First-principles data

Within PET-OMat-S+D3(BJ) (machine-learned potential), HgCl2 (space group Pnma) (+4.5% biaxial strain in the (100) plane) is found to have a volume of 29.4 Å³/atom. In experiments on unstrained HgCl2 (Pnma), the volume is 27.37 Å³/atom (diffraction).
Within CHGNet 0.3.0 (machine-learned potential), calcium strontium niobium oxide (Ca3SrNb2O9) (space group P-3m1) (remark: without LO-TO splitting) is found to have a highest zone-center phonon of 861 cm-1.
rutile tantalum(IV) oxide ((110) biaxial strain, ε = -1.2%) was studied in r2SCAN-L, where its density of states within about 0.2 eV of the Fermi level equals 0.356 states/eV per atom, its energy relative to the unstrained cell equals 7.712 meV/atom and its mean in-plane stress, positive in tension equals -8.376 GPa.
rubidium radium fluoride (RbRaF6) (space group P3) was studied in r2SCAN+SOC, where its formation energy equals -2.20 eV/atom.
Au2AgSn intermetallic (space group P4/mmm) was studied in HSE06 (remark: without LO-TO splitting), where its highest zone-center phonon equals 135 cm-1.
Within PET-OMat-S (machine-learned potential), Hf2Co2Ag intermetallic (space group P4/mbm) is found to have a bulk modulus of 144 GPa.
CoCu4Ag4 intermetallic (space group I4/mmm) was studied in PET-OMat-S (machine-learned potential) (remark: not the ground state), where its formation energy equals 0.21 eV/atom.
Within PBEsol, rubidium indium arsenide (RbInAs) (space group C2/m) is found to have a hole mass (harmonic mean over directions) of 0.807 m_e, a shear modulus (Hill average) of 9.08 GPa, a Young's modulus (Hill average) of 24.26 GPa, a Poisson's ratio (Hill average) of 0.336 and a longitudinal speed of sound in a polycrystal of 2.798 km/s.
Within BEEF-vdW, HoSeH (space group P-6m2) (remark: not the ground state) is found to have a calculated band gap of 0.00 eV.
Cu2ZnSnS3Se (space group Cc) was studied in SG4, where its volume equals 20.2 Å³/atom.
Within r2SCAN+D3(BJ), HfSnS3Se (space group Pm) is found to have a mean distance from the Sn site to its 6 nearest neighbours of 2.597 Å.
Pd7Sn3 (space group C2/m) (+2% biaxial strain in the (001) plane) was studied in HSE03, where its calculated band gap equals 0.00 eV.